First-principles data

According to PBEsol, In5GaP6 (P31m) (remark: doubtful) has a mean electronic relative permittivity of 10.87, a mean lattice thermal conductivity at 300 K of 36.12 W/(m K), a lattice thermal conductivity across the c axis at 300 K of 35.97 W/(m K), a lattice thermal conductivity along the c axis at 300 K of 36.43 W/(m K), a mean lattice thermal conductivity at 300 K with a single isotope of each element of 36.48 W/(m K) and a long-wavelength refractive index (mean over directions) of 3.297.
At the mBEEF level, baddeleyite-type TiO2 (+1.5% shear strain between [100] and [010]) shows an energy relative to the unstrained cell of 0.741 meV/atom and a shear stress of 1.640 GPa.
According to PBEsol, Mg5ZnTe6 (P-31m) has a calculated band gap of 0.0 eV.
At the r2SCAN level, CuAu-ordered GaAlN2 shows a lattice constant a of 3.140 Å, a lattice constant c of 4.425 Å, a density of 4.745 g/cm³, a mean distance to the nearest neighbour of 1.906 Å, a shortest distance from N to its first shell of neighbours of 1.891 Å and a longest distance from N to its first shell of neighbours of 1.951 Å.
At the r2SCAN+D3(BJ)-ATM level, Cu2InGaS4 (I-4) (+5.4% shear strain between [001] and [110]) shows an energy relative to the unstrained cell of 8.115 meV/atom and a shear stress of 2.445 GPa.
At the MACE-MPA-0 (machine-learned potential) level, Hf2ZrGeO8 (I-4) (remark: without LO-TO splitting) shows a highest zone-center phonon frequency of 718 cm⁻¹.
According to r2SCAN, ScHf2Cu3 (P4/mmm) has a density of 9.750 g/cm³, a mean distance to the nearest neighbour of 2.776 Å, a lattice constant a of 3.207 Å, a lattice constant c of 9.814 Å and a mean distance from the Cu site to its 14 nearest neighbours of 2.981 Å.
At the PBEsol level, Mg3BN3 (P4/mmm) (+3% biaxial strain in the (001) plane) shows a lowest optical phonon at the zone centre (negative if imaginary) of 145.4 cm⁻¹.
At the PBEsol level, LiCuZnSnS2Se2 (P1) shows a calculated band gap of 0.4 eV.
According to AM05, Ag4TeS7 (P1) has a calculated smallest direct gap of 1.345 eV.
At the LDA level, Ba2PtAu (Amm2) shows a density of states within about 0.2 eV of the Fermi level of 0.547 states/eV per atom and a mean Fermi velocity of 5.170 10⁵ m/s.
At the LDA level, As4Se3 (R-3m) (at 4.5 GPa) shows a volume of 20 Å³ per atom.
At the PBEsol level, ZnWO4 (I4_1/a) (remark: doubtful: it relaxed to a cell whose proportions differ from the given one's by over 8%; without LO-TO splitting) shows a highest zone-center phonon frequency of 872 cm⁻¹. Experiment gives ZnWO4 (wolframite, monoclinic, P2/c) a highest zone-centre phonon of 908 cm⁻¹ (powder, 300 K, Raman scattering).
At the HSE06 level, RhPtNi2Ge2 (P4mm) shows a density of states within about 0.2 eV of the Fermi level of 0.290 states/eV per atom.
According to PBEsol, LaBi2O4Br (P4/mmm) (-1.6% uniaxial strain along [100]) has a static dielectric constant of 30.
According to r2SCAN, KRhS2 (P-3m1) (remark: without LO-TO splitting) has a highest zone-center phonon frequency of 327 cm⁻¹.